As1 B1 Ga1 N1 in P-6m2, No. 187 by r²SCAN+D3(BJ) => harmonic average of the effective mass of holes over crystal directions 0.190 m_0
F1 H2 Mg1 Rb1 in P4/mmm, No. 123 by r2SCAN => volume per atom 13.6 Å³ per atom
VRh in Pm-3m by r2SCAN => magnetic moment 0.98 μB per atom
Li4 Sb2 Sr1 in R-3m, No. 166 by SCAN+rVV10 => volume per atom 23.0 Å³ per atom
Ag1 Ga1 S1 Se1 in I2$_{1}$2$_{1}$2$_{1}$, No. 24 by PBEsol (remark: without LO-TO splitting) => maximum zone-center phonon frequency (no LO-TO splitting) 334 cm-1
Ge9 Si1 in I-4m2, No. 119, +0.8% uniaxial strain parallel to [110] by r2SCAN => strain energy E$_{s}$ 0.487 meV per atom, applied uniaxial stress (σ > 0 for tension) 0.869 GPa
soda niter (sodium nitrate) by PBEsol+D3(BJ) => volume per atom 12.0 Å³ per atom [measured: volume = 12.50 Å³/atom (diffraction)]
Ca2HgO2Cl2 in C2/m by HSE06 => calculated bandgap 4.94 eV
velikite (Cu$_{2}$HgSnS$_{4}$), -1% uniaxial strain parallel to [110] by HSE06 => calculated minimum direct band gap 0.761 eV [measured: unstrained Cu2HgSnS4 (I-42m): band gap = 0.83 eV (powder, UV/Vis/NIR diffuse reflectance)]
Na3Ag3Sb2 in R-3m by LDA (remark: doubtful: the gap is so narrow that the bands may be inverted) => harmonic average of the effective mass of holes over crystal directions 0.247 m_0
CsPS3 in Immm by B1WC => calculated bandgap 3.12 eV
Na2NiO2 in R-3m by PBEsol => magnetic moment 0.26 μB per atom
As2 Bi1 Y3 in P-3m1, No. 164, (0001) in-plane biaxial strain of +1.6%, no out-of-plane cell relaxation by PBEsol (remark: without LO-TO splitting) => maximum zone-center phonon frequency (no LO-TO splitting) 191 cm-1
Ag1 Ge1 Li1 O3 in P2$_{1}$2$_{1}$2$_{1}$, No. 19 by LDA => calculated bandgap 0.94 eV
L12 titanium trialuminide by PET-OMat-S (machine-learned potential) => volume per atom 15.8 Å³ per atom
ilmenite-type sodium niobium oxide in R-3, No. 148 by optB88-vdW => volume per atom 13.0 Å³ per atom [measured: volume = 12.83 Å³/atom (diffraction)]
C2 Cu1 Na1 in P4/mmm, No. 123, uniaxially strained by +1% along [100], zero transverse strain by MACE-MPA-0 (machine-learned potential) => strain energy E$_{s}$ 0.231 meV per atom, applied uniaxial stress (σ > 0 for tension) 0.414 GPa
Al3 B1 N1 P3 in Cm, No. 8, P = 2 GPa by PBEsol (remark: without LO-TO splitting) => maximum zone-center phonon frequency (no LO-TO splitting) 736 cm-1
CsBiS2 in R3m by r2SCAN => volume per atom 30.8 Å³ per atom
AlNbO4 in F-43m by DD-RSH-CAM => calculated bandgap 9.53 eV
Cs4 S1 Se1 in R-3m, No. 166 by PBEsol => volume per atom 45.1 Å³ per atom
Mo1 Ta2 W4 in R-3m, No. 166 by optPBE-vdW => calculated bandgap 0.00 eV
InGaAt6 in C2 by r²SCAN+D4 (remark: doubtful: it includes the strain energy of another functional's geometry) => formation enthalpy -0.64 eV per atom
Fe1 Ga2 N3 Zr6 in C2/m, No. 12 by PBEsol+SOC => magnetic moment 0.15 μB per atom